[PBEsol] trigonal Cs₂Mn₅O₉ in P3̄m1, #164: magnetization M = 0.0 μB per atom
[r2SCAN] LiAgS in Fddd: ρ = 4.32 g/cc, energy above the lowest-energy combination of other phases = -6 meV per atom, E_coh = 3.29 eV/atom
[PBE0] β-sodium ferrite: calculated smallest direct gap = 5.46 eV, ρ = 3.38 g/cc; vs experimental value: density 3.36 g/cm³ (β, orthorhombic, calculated from X-ray cell)
[r2SCAN] MgMnRhSn in I-4m2: volume per atom = 17 Å³/atom
[r2SCAN] trigonal Na₃Y₃C₂Cl₄ in P3̄m1, #164: magnetization M = 0.0 μB per atom
[r²SCAN+rVV10] adamite-type zinc hydroxyphosphate: formation energy = -1.9 eV/atom
[HSE06] tetragonal ZnBe₂CrN₄ in I4̄, #82: calculated band gap E_g = 2.1 eV
[r2SCAN] TaZn2 in P63/mmc: shear elastic modulus = 105 GPa, Young's modulus = 260 GPa
[r²SCAN+D4] Lu3Te4 in C2/m: volume per atom = 31 Å³/atom
[PBE] monoclinic Ca₂ScSbO₆ in P2₁/c, #14: ρ = 4.55 g/cc, energy above the lowest-energy combination of other phases = -46 meV per atom, E_coh = 5.62 eV/atom
[PBE] WAl2 in Cmcm: magnetization M = 0.0 μB per atom
[G₀W₀@r²SCAN, before the exciton] orthorhombic BaMgAsH in Pmn2₁, #31: calculated G₀W₀ quasiparticle gap (excitonic effects neglected) = 2.72 eV
[r2SCAN] tetragonal MnNi₂Pt in P4/mmm, #123: maximum local magnetic moment = 3.73 μB, magnetization = 1.26 T, magnitude of the spin polarization at the Fermi level = 16 %, energy advantage of parallel spin alignment over the best alternative arrangement = 95.6 meV per magnetic atom
[r²SCAN+U fit to orders] hexagonal cesium vanadium trichloride in P6₃/mmc, #194: magnon bandwidth W from a fit to the energies of magnetic configurations = 76 meV, Curie–Weiss temperature Θ_CW from exchange parameters fitted to magnetic orderings = -478 K, magnon velocity from energy mapping = 34.9 km s⁻¹, molecular-field Néel point (fit to ordered spin states) = 452 K
[r2SCAN] rhombohedral Nb₂Co₄InGa in R3̄m, #166: ρ = 9.16 g/cc, energy above the lowest-energy combination of other phases = 10 meV per atom, E_coh = 4.86 eV/atom, N(E_F) = 0.20 per eV per atom
[r²SCAN+rVV10] monoclinic Na₂GeSe₃ in Cc, #9: B_0 = 21 GPa
[r2SCAN] Sr2LuAlO5 in Ima2: magnetization M = 0.0 μB per atom
[r2SCAN] EuScO3 in R-3: volume per atom = 13 Å³/atom; vs experimental value: EuScO3 (Pnma): volume 12.59 Å³/atom (diffraction)
[HSE06] B2 thallium bromide: calculated smallest direct gap = 2.59 eV; vs experimental value: smallest direct gap 3.05 eV (optical)
[HSE06] trigonal NaLiPb₂F₆ in P3, #143: calculated smallest direct gap = 6.12 eV
[r2SCAN] orthorhombic ZnBe₅O₆ in Pmn2₁, #31: volume per atom = 8 Å³/atom
[r²SCAN+rVV10] monoclinic Pd₂SeS₃ in P2₁, #4: formation energy = -0.3 eV/atom
[r2SCAN] orthorhombic LaYGe₃ in C222₁, #20: transport spin polarization (negative if minority spins dominate) = 0.0 %
[r²SCAN+U] orthorhombic Rb₂BaNi₂O₅ in Cmcm, #63: magnetization M = 0.0 μB per atom
[r2SCAN] monoclinic TbCl₂F in C2/c, #15: ρ = 4.99 g/cc, energy above the lowest-energy combination of other phases = 1 meV per atom
[r2SCAN] monoclinic KMo₂Br₅F₂ in C2, #5: ρ = 4.24 g/cc, energy above the lowest-energy combination of other phases = 91 meV per atom, E_coh = 3.49 eV/atom
[HSE06] PbWO4 in I41/amd: calculated band gap E_g = 4.7 eV; vs experimental value: PbWO4 (I41/a): band gap 4.7 eV (thermoluminescence and photocurrent)
[r²SCAN+U+rVV10] hexagonal rubidium manganese bromide in P6₃/mmc, #194: volume per atom = 31 Å³/atom; vs experimental value: volume 31.55 Å³/atom (diffraction)
[r2SCAN] hexagonal Rh₆BeAs₄ in P6̄m2, #187: formation energy = -0.5 eV/atom
[r²SCAN+U] MgV2O4 in P1: formation energy = -2.7 eV/atom
[PBE] cubic Na₅Co₃H₁₂ in Im3̄m, #229: maximum local magnetic moment = 0.43 μB, magnetization = 0.10 T, magnitude of the spin polarization at the Fermi level = 43 %, energy advantage of parallel spin alignment over the best alternative arrangement = 1 meV per magnetic atom
[HSEsol] tetragonal AgBS₂ in I4̄2d, #122: volume per atom = 16 Å³/atom